Calculated properties

Task: estimate the r²SCAN result for Ta₆AlSiC₄ (space group P6̄m2).
Answer: enthalpy of formation -0.65 eV atom⁻¹

Q: What does MACE-MPA-0 (machine-learned potential) give for Pb6C5Ge (space group P3m1) (remark: doubtful: it includes the strain energy of another functional's geometry)?
A: The enthalpy of formation is 1.27 eV atom⁻¹.

Q: What does LDA give for Pb₄SnS₅ (space group Immm)?
A: The enthalpy of formation is -0.60 eV atom⁻¹.

Q: What does PET-OMat-S (machine-learned potential) give for La₂AuCoSb₄ (space group P4̄m2)?
A: The enthalpy of formation is -0.66 eV atom⁻¹.

Task: estimate the rev-vdW-DF2 result for SbBN₂ (space group P6̄m2).
Answer: enthalpy of formation 1.07 eV atom⁻¹

Q: What does PBEsol give for Sr₂GeTe₃ (space group P3̄m1)?
A: The enthalpy of formation is -1.13 eV atom⁻¹.

Task: estimate the PET-MAD-S 1.6 (machine-learned potential) result for ordered PbTe₀.₅S₀.₅ (space group Imma).
Answer: enthalpy of formation -0.38 eV atom⁻¹

Task: estimate the MACE-MPA-0 (machine-learned potential) result for Pb2RuGeO6 (space group I4/m).
Answer: enthalpy of formation -1.25 eV atom⁻¹

Q: What does PBE give for ZrTe₂ (space group Cmce) (remark: doubtful: it includes the strain energy of another functional's geometry)?
A: The enthalpy of formation is -0.87 eV atom⁻¹.
In the lab, ZrTe2 (P-3m1) shows a formation enthalpy of -294.1 kJ/mol, or -1.016 eV/atom (powder, 298.15 K, fluorine combustion calorimetry).

Q: What does optB88-vdW give for CuIn₃ (space group C2/m) (remark: doubtful: it includes the strain energy of another functional's geometry)?
A: The enthalpy of formation is 0.11 eV atom⁻¹.

Q: What does rVV10 give for orthorhombic GeS?
A: The enthalpy of formation is -0.43 eV atom⁻¹.
As measured, GeS (Pnma) has a formation enthalpy of -69 kJ/mol (orthorhombic).

Q: What does RPBE give for HfSi₅N₈ (space group I4̄) (remark: doubtful: it includes the strain energy of another functional's geometry)?
A: The enthalpy of formation is -0.89 eV atom⁻¹.

Q: What does PBE give for Ta₄AlC₃ (space group P6₃/mmc)?
A: The enthalpy of formation is -0.63 eV atom⁻¹.

Task: estimate the PBE result for GeSi₂O₆ (space group C2).
Answer: enthalpy of formation -2.39 eV atom⁻¹

Task: estimate the PBE result for CsRbPb₂Br₆ (space group P4/mmm).
Answer: enthalpy of formation -1.48 eV atom⁻¹

Task: estimate the PW91 result for WTaCSi (space group R3m) (remark: doubtful: it includes the strain energy of another functional's geometry).
Answer: enthalpy of formation -0.14 eV atom⁻¹

Q: What does MACE-MPA-0 (machine-learned potential) give for Ta3MnS6 (space group P63/mcm)?
A: The enthalpy of formation is -1.04 eV atom⁻¹.

Q: What does PBE+U give for Gd₃Mn₂Ge₃ (space group Cmcm)?
A: The enthalpy of formation is -0.58 eV atom⁻¹.

Q: What does PBE give for Sc2Co7B3 (space group P6/mmm)?
A: The enthalpy of formation is -0.43 eV atom⁻¹.

Task: estimate the PBEsol result for ordered Sn₀.₅Ge₀.₂₅Si₀.₂₅ (space group P4̄m2).
Answer: enthalpy of formation 0.09 eV atom⁻¹

Q: What does r²SCAN give for PdFeTe₂Se₂ (space group P2/m) (remark: doubtful: it includes the strain energy of another functional's geometry)?
A: The enthalpy of formation is -0.18 eV atom⁻¹.

Task: estimate the PBEsol result for Ga₂NAs (space group Pmn2₁).
Answer: enthalpy of formation -0.25 eV atom⁻¹

Q: What does PBE give for ordered Mo₀.₇₅W₀.₂₅Te₂ (space group Imm2) (remark: doubtful: it includes the strain energy of another functional's geometry)?
A: The enthalpy of formation is -0.18 eV atom⁻¹.

Task: estimate the PBEsol result for moissanite-6H (SiC) (initialized in the P63mc phase).
Answer: enthalpy of formation -0.25 eV atom⁻¹
When it is measured, the formation enthalpy is -65.2 kJ/mol, or -0.338 eV/atom (6H, 298 K).